Computed values

Crystal, Space group, Case, experimental value, Method, Remark, Result
NbWMo2Te8, Pm, -, -, MS1, -, electronic DOS in a window of about ±0.4 eV centered on the Fermi energy 0.337 states/eV per atom
CuBS2, I-42d, "Re substituting for Cu, 1 in 8", "CuBS2 (I-42d): optical gap = 3.61 eV (at an unstated temperature, by diffuse reflectance, on a powder)", DFT (r2SCAN), "doubtful: the moment doesn't fit the electron count, so bands are partly filled on this k-mesh", calculated largest E_g near the Fermi energy 0.330 eV; calculated HOMO-LUMO energy gap ΔE_HL 0.000 eV
vanadium metal, -, "(0001)-cut slab, ≈11 Å thick, V → Mn substitution at the outermost V sites", -, DFT (r2SCAN), -, calculated band-gap energy 0.0 eV
(010)-oriented LaRuSi2 surface, #11, slab thickness = 8.2 Å, -, hybrid DFT (HSE06), -, vacuum work function 3.7 eV
(001)-oriented MoTa3 surface, #129, slab thickness = 13.0 Å, -, DFT (PBEsol), -, electronic DOS in a window of about ±0.2 eV centered on the Fermi energy 0.819 states/eV per atom
CaCu2Mg2, #139, -, -, DFT (PBEsol), -, formation energy -0.1 eV atom⁻¹
H6MnNa2, #225, -, -, vdW-DF-cx+SOC, -, maximum local spin moment 3.022 μ_B; maximum absolute local orbital moment 0.002 μ_B
In3Pd12Sn, #123, "Hg-for-In substitution (HgIn) (site 1 of 2), site fraction 1/6", -, PET-OMAD-S (machine-learned potential), -, substitution energy E_sub 1.2 eV
CoSiZr2, #26, "neutral vacant Si site (VSi), 32-atom supercell", -, HSEsol, -, electronic DOS in a window of about ±0.4 eV centered on the Fermi energy 0.616 states/eV per atom
(010)-oriented RuSiTi surface, #62, slab thickness = 5.9 Å, -, mTASK, -, calculated band-gap energy 0.0 eV
Y2TeSe, P63/mmc, "neutral Y interstitial, 32-atom cell", -, SG4, -, electronic DOS in a window of about ±0.4 eV centered on the Fermi energy 0.524 states/eV per atom
Ba4Co3Ga8Ni, #8, -, -, DFT (r2SCAN), -, "electronic DOS in a window of about ±0.4 eV centered on the Fermi energy 0.697 states/eV per atom; E_mix (ref. BaNiGa2 and BaCoGa2, both Cmcm) -0.385 meV/atom"
CrRh6Sn, P4/mmm, "neutral C interstitial, 32-atom cell", -, DFT (PBEsol), doubtful, total spin magnetic moment of the cell 2.845 μ_B
Mg7In, Fm-3m, "neutral Mg vacancy (next to 12 Mg), 64-atom cell, Mg-rich", -, DFT (PBEsol), doubtful, formation energy E_f 1.1 eV
Bi5La3Ti, #193, "K-for-La substitution (KLa), site fraction 1/12", -, DFT (PBEsol), doubtful, electronic DOS in a window of about ±0.4 eV centered on the Fermi energy 0.427 states/eV per atom
(100)-oriented CaGePtSi2 surface, #107, slab thickness = 8.5 Å, -, DFT (PBEsol), doubtful, electronic DOS in a window of about ±0.2 eV centered on the Fermi energy 0.354 states/eV per atom
wolframite-type scandium orthotantalate, -, "Gd-for-Sc substitution (GdSc), site fraction 1/4", -, vdW-DF-cx+U, -, total spin magnetic moment of the cell 7 μ_B; maximum local spin moment 6.839 μ_B
Al2MoNbW12, #12, -, -, DFT (r2SCAN), -, calculated band-gap energy 0.0 eV
CdZnSe2, R3m, -, -, MACE-MPA-0 (machine-learned potential), -, formation energy -0.7 eV atom⁻¹
Ag4SSeSi2Te4, #8, -, -, B3LYP, doubtful: it includes the strain energy of another functional's geometry, "E_mix (ref. Ag2SiSeTe2 and Ag2SiSTe2, both Cmc21) 0.865 meV/atom"
Al3GaSb2As2, Amm2, -, -, DFT-LDA, doubtful: it includes the strain energy of another functional's geometry, formation energy -0.2 eV atom⁻¹
(001)-oriented PdScSi surface, #62, slab thickness = 3.7 Å, "bulk PdScSi (Pnma): band gap = 0 eV (a metal, no gap)", DFT (r2SCAN), -, calculated band-gap energy 0.0 eV
MgAuCu2, I4/mmm, -, -, WC, -, electronic DOS in a window of about ±0.4 eV centered on the Fermi energy 0.300 states/eV per atom
Al2GaInP3Sb, #6, -, -, DFT (r2SCAN), -, longitudinal sound speed in the polycrystalline material 5.654 km s⁻¹; aggregate shear-wave velocity V_S 3.212 km s⁻¹; elastic Debye temperature θ_D 369.8 K